Calculated properties

compound, symmetry, case, lab value, theory, remark, result
Lu₂NiSb₂, I4̄2d, -, -, r²SCAN+rVV10, -, shear modulus of elasticity 53 GPa; Young's modulus E 133 GPa
HfNb₂C₂, R3̄m, dilute Cu impurity, -, r²SCAN, -, Cu solution enthalpy 2.76 eV; solution energy of Cu at the solubility limit 2.81 eV; ΔV_rel(Cu) 9.2 Å3; ΔH_sol(saturation) − ΔH_sol(elemental reference) 0.05 eV
Ta₂Co₃Al(101̄2) surface, P6₃/mmc, -, -, r²SCAN, -, E_vac − EF 4.09 eV
B₆TeO₁₂, R3̄, -, -, r²SCAN, -, B0 25 GPa
Cs₁₁Be₃Ge₄F₁₃(101̄1) surface, R3, -, -, r²SCAN, may be polar, surface energy 0.23 J/m2
FeSi-type OsSi, P213, -, density = 13.71 g/cm³ (FeSi type), r²SCAN, -, volumetric mass density 13.46 g/cm^3; decomposition energy ΔEd (compound minus competing phases) -2 meV/atom; atomisation energy per atom 6.73 eV per atom
Cu₁₆Al₁₆Si₄O₄₁, Cm, -, -, r²SCAN+U+rVV10, -, mean atomic volume 10.4 Å³/atom
Sr₃La₅Al₄Hf₄O₂₄, R3, -, -, r²SCAN, the magnetic order is undecided, net magnetization 0.03 μ_B/atom
Ti₂PTe₂, R3̄m, -, -, r²SCAN+rVV10, -, barrier height for layer gliding 1.50 meV Å⁻²; interlayer slip barrier (harder-to-shear interface if there are two) 1.50 meV Å⁻²
La₄CuGaAs₂F₂, P6₃/mmc, -, -, r²SCAN, -, area-weighted mean surface energy from the Wulff construction 0.82 J/m2; proportion of the equilibrium particle surface occupied by the dominant facet type 35 %; degree of flatness of the equilibrium particle shape 1.49; crystal elongation from the Wulff construction 1; sphericity of the equilibrium crystal shape 0.90; 5 nm particle formation energy -1.905 eV per atom
Pb2HfO6, Pbcn, -, -, HSE, -, calculated direct band gap 2.11 eV
RhPt₆Ge(3 3 1) surface, Fm3̄m, -, -, r²SCAN, -, surface energy 1.65 J/m2
Ga₄Te₃S, R3m, -, -, optB86b-vdW, -, net magnetization 0.00 μ_B/atom
M'-LuTaO4, P2/c, -, -, r²SCAN, -, B0 135 GPa
Ti₅Sn₂B₈, P3̄m1, -, -, r²SCAN+rVV10, -, formation enthalpy -0.91 eV per atom
InGa₄N₅, I4̄, -, -, r²SCAN, -, mean atomic volume 12.1 Å³/atom
Ba5Pa4O15, P-3c1, compare: mixture, -, PBEsol against the same mixture relaxed again, -, PBEsol decomposition energy ΔE_decomp (compound minus competing-phase mixture) 33 meV/atom
HfPo₂O₆, P4₂/mnm, -, -, r²SCAN, -, net magnetization 0.00 μ_B/atom
arsenopyrite-type RuSbTe, -, -, -, r²SCAN+rVV10, -, shear modulus of elasticity 83 GPa; Young's modulus E 203 GPa
CaSnO₃, R3̄, -, "band gap = 4.4 eV (powder, optical absorption); CaSnO3 (perovskite type, Pnma): density = 5.572 g/cm³ (X-ray cell volume)", HSEsol, -, calculated direct band gap 5.22 eV; calculated fundamental gap including spin–orbit effects 4.92 eV; volumetric mass density 5.27 g/cm^3; decomposition energy ΔEd (compound minus competing phases) 12 meV/atom
Y₃IrO(1 3 0) surface, Cmcm, -, -, r²SCAN, -, E_vac − EF 3.29 eV
Sr₃CuAsTe₂, P6₃/mmc, -, -, r²SCAN+rVV10, -, net magnetization 0.00 μ_B/atom
Pd2Nb5Mo2N6, R3m, (0001) surface, -, r²SCAN, -, "r2SCAN E_ads(H₂, molecular) -0.31 eV"
MgInAlSiO₆, R3, -, -, r²SCAN, -, B0 209 GPa
LiCu3ZnSi2S7, Cc, (021) surface, -, r²SCAN, may be polar, surface energy 0.51 J/m2
Hf₄Ge₂N₃, P3̄m1, -, -, r²SCAN, -, mean atomic volume 14.2 Å³/atom
La4Ga2O, I4/mmm, (001) surface, -, r²SCAN, -, surface energy 0.70 J/m2
LiCuAl2S4, Pc, -, -, r²SCAN, -, volumetric mass density 2.76 g/cm^3; decomposition energy ΔEd (compound minus competing phases) 8 meV/atom; atomisation energy per atom 4.27 eV per atom
MoSi₂, Cccm, ISPIN = 1, "MoSi2 (I4/mmm): density = 6.2 g/cm³ (ceramic, true density)", r²SCAN, -, volumetric mass density 6.32 g/cm^3; atomisation energy per atom 5.43 eV per atom; total DOS at the Fermi energy 0.021 per eV per atom
Zr3Ni12In, P-4m2, -, -, r²SCAN, -, B0 189 GPa
full-Heusler Ru₂MnSi, -, -, -, r²SCAN, -, shear modulus of elasticity 144 GPa; Young's modulus E 365 GPa
Li₂AgAuO₂, Fmmm, -, -, HSEsol, -, calculated VBM–CBM gap 2.31 eV